## TiNbB₂ (P4/mmm)
PBE results
elastic constant C13: 75.45 GPa
elastic constant C33: 460.8 GPa
elastic constant C44: 92.70 GPa
Drude plasma energy (mean over directions): 6.076 eV
Drude plasma energy (in the basal plane): 6.046 eV
Drude plasma energy (along c): 6.135 eV

## Cd₆S₅Se (P3m1)
PBEsol results
elastic constant C13: 43.38 GPa
elastic constant C33: 93.43 GPa
elastic constant C44: 14.55 GPa
Poisson's ratio (Hill average): 0.369
longitudinal speed of sound in a polycrystal: 4.077 km/s
transverse speed of sound in a polycrystal: 1.859 km/s

## InAl₂Bi₃ (P3m1)
BLYP+D3 results
remark: doubtful
elastic constant C13: 19.71 GPa
elastic constant C33: 77.60 GPa
elastic constant C44: 17.77 GPa

## ScGa2AlO6 (R3)
PBEsol results
elastic constant C13: 121.5 GPa
elastic constant C33: 312.8 GPa
elastic constant C44: 88.94 GPa
Poisson's ratio (Hill average): 0.302
longitudinal speed of sound in a polycrystal: 8.050 km/s
transverse speed of sound in a polycrystal: 4.289 km/s

## ZnGeN₂ (R3̄m)
optB88-vdW results
elastic constant C13: 84.89 GPa
elastic constant C33: 419.9 GPa
elastic constant C44: 82.03 GPa
Poisson's ratio (Hill average): 0.251
longitudinal speed of sound in a polycrystal: 7.170 km/s
transverse speed of sound in a polycrystal: 4.135 km/s

## Mg₆SSe₅ (R3)
PBEsol results
elastic constant C13: 36.48 GPa
elastic constant C33: 68.79 GPa
elastic constant C44: 14.28 GPa
Poisson's ratio (Hill average): 0.361
longitudinal speed of sound in a polycrystal: 4.707 km/s
transverse speed of sound in a polycrystal: 2.193 km/s

## Li2VNbO6 (R-3)
PBE results
elastic constant C13: 86.67 GPa
elastic constant C33: 277.5 GPa
elastic constant C44: 103.7 GPa
Poisson's ratio (Hill average): 0.218
longitudinal speed of sound in a polycrystal: 8.143 km/s
transverse speed of sound in a polycrystal: 4.888 km/s

## ordered In₀.₅Ga₀.₅S (P6̄m2)
PBE+D3(BJ) results
elastic constant C13: 12.16 GPa
elastic constant C33: 40.17 GPa
elastic constant C44: 9.82 GPa

## 2H-WSe₂
optB88-vdW results
elastic constant C13: 11.72 GPa
elastic constant C33: 46.55 GPa
elastic constant C44: 12.42 GPa
Poisson's ratio (Hill average): 0.228
measured: WSe2 (2H, P63/mmc): C33 52.1 GPa (few layers, 300 K, Raman spectroscopy with linear chain analysis), C44 18.6 GPa (few layers, 300 K, Raman spectroscopy with linear chain analysis)

## LiZnAlF₆ (P312)
PW91 results
elastic constant C13: 59.26 GPa
elastic constant C33: 139.7 GPa
elastic constant C44: 41.93 GPa
Poisson's ratio (Hill average): 0.292
longitudinal speed of sound in a polycrystal: 6.113 km/s
transverse speed of sound in a polycrystal: 3.314 km/s

## wurtzite AlP (P6₃mc)
rev-vdW-DF2 results
elastic constant C13: 39.76 GPa
elastic constant C33: 174.7 GPa
elastic constant C44: 37.97 GPa
Poisson's ratio (Hill average): 0.264
Vickers hardness (empirical estimate): 7.046 GPa
longitudinal speed of sound in a polycrystal: 7.933 km/s
measured: AlP (zincblende, F-43m): Knoop hardness 500 kgf/mm², or 4.9 GPa

## Au2ZnO4 (I41/amd)
PBEsol results
elastic constant C13: 57.07 GPa
elastic constant C33: 51.64 GPa
elastic constant C44: 14.50 GPa
Poisson's ratio (Hill average): 0.351
longitudinal speed of sound in a polycrystal: 3.609 km/s
transverse speed of sound in a polycrystal: 1.731 km/s